Calculated properties

[DFT-r2SCAN] Cr2Rh3 (Cmcm): modulus of rigidity (G) = 104 GPa, tensile modulus = 264 GPa
[DFT-r2SCAN] monoclinic As3 Cd2 N1 Sn2 (#5), (001) face: surface energy γ = 0.6 J/m^2
[DFT-r2SCAN] BaAlSi5O2N7 (P1): bulk modulus = 164 GPa
[r2SCAN+rVV10] LiYS2 (R-3m): modulus of rigidity (G) = 33 GPa, tensile modulus = 83 GPa
[DFT-r2SCAN] half-Heusler ScAuPb: magnetic moment per atom = 0.0 μ_B/atom
[DFT-r2SCAN] tetragonal Mn2 Rh1 Ti3 (#123): maximum on-site magnetic moment = 1.09 μ_B, saturation magnetization = 0.09 T, absolute value of the spin polarization at E_F = 64 %
[DFT-r2SCAN] MnFeAl (P63/mmc): mass density = 5.71 g/cc, decomposition energy ΔE_d (compound minus competing phases) = 68 meV/atom, cohesive energy E_c = 3.99 eV per atom, DOS at the Fermi level = 0.28 per eV per atom
[DFT-r2SCAN] tetragonal Al2 La1 Pd2 (#129), (113) face: surface energy γ = 1.3 J/m^2
[r2SCAN+rVV10, quasi-harmonic to first order] AlN (F-43m): r²SCAN orientation-averaged coefficient of linear thermal expansion at 300 K = 3.1 10⁻⁶/K, r²SCAN mean coefficient of linear thermal expansion (CLTE) between 300 and 1000 K = 4.9 10⁻⁶/K, Grüneisen γ (300 K, r²SCAN) = 0.80, thermal pressure coefficient αK_T at 300 K calculated with r²SCAN = 1.90 MPa/K [measured: AlN (P63mc): linear thermal expansion coefficient 4 10⁻⁶/K (298 to 473 K)]
[r2SCANh] Mg2PN3 (Cmc21): formation energy = -1.1 eV per atom
[r2SCAN+rVV10] beta-bismuth monoiodide: modulus of rigidity (G) = 8 GPa, tensile modulus = 20 GPa
[DFT-r2SCAN] cubic strontium stannate (#221): gravimetric Li capacity (1.5 V lower cut-off) = 0 mAh/g
[DFT-r2SCAN] LuPdGa (P-62m): mass density = 10.56 g/cc, decomposition energy ΔE_d (compound minus competing phases) = 57 meV/atom, cohesive energy E_c = 4.62 eV per atom, DOS at the Fermi level = 0.44 per eV per atom
[DFT-r2SCAN] orthorhombic C1 Zn1 Zr2 (#63), (001) face: work function Φ = 3.8 eV
[a learned potential, Reuss's bound at 300 K, on a structure that the potential relaxed and DFT didn't] orthorhombic Al1 Cu1 S4 Sn1 (#74): Reuss bulk modulus at 300 K from a machine-learning interatomic potential = 87.2 GPa
[r2SCAN+rVV10] InTeS (P21/c): magnetic moment per atom = 0.0 μ_B/atom
[DFT-r2SCAN] Mg3RuO6 (R-3): modulus of rigidity (G) = 63 GPa, tensile modulus = 165 GPa
[DFT-r2SCAN] tetragonal Ba4 O11 Ta4 (#123), (001) face: surface energy γ = 1.1 J/m^2
[r2SCAN+rVV10] monoclinic As1 C1 F5 N2 O1 S2 (#14): volume = 14 Å³ per atom [measured: volume 14.87 Å³/atom (diffraction)]
[DFT-r2SCAN] orthorhombic Mn1 Rh1 Si1 (#62): mass density = 7.40 g/cc, decomposition energy ΔE_d (compound minus competing phases) = -86 meV/atom, cohesive energy E_c = 5.17 eV per atom, DOS at the Fermi level = 0.27 per eV per atom
[DFT-r2SCAN] CaCl2 (Pbcn): formation energy = -2.7 eV per atom [measured: CaCl2 (hydrophilite, Pnnm): formation enthalpy -795.8 kJ/mol, or -2.749 eV/atom (298.15 K)]
[DFT-r2SCAN] tetragonal Au3 Ca1 Si1 (#129): mass density = 10.74 g/cc, decomposition energy ΔE_d (compound minus competing phases) = 5 meV/atom, cohesive energy E_c = 3.96 eV per atom, DOS at the Fermi level = 0.41 per eV per atom
[DFT-r2SCAN] Ca4CdO5 (C2/m): formation energy = -2.8 eV per atom
[r2SCAN+rVV10] β-arsenic tritelluride (#166), (0001) face: E_vac − E_VBM = 5.0 eV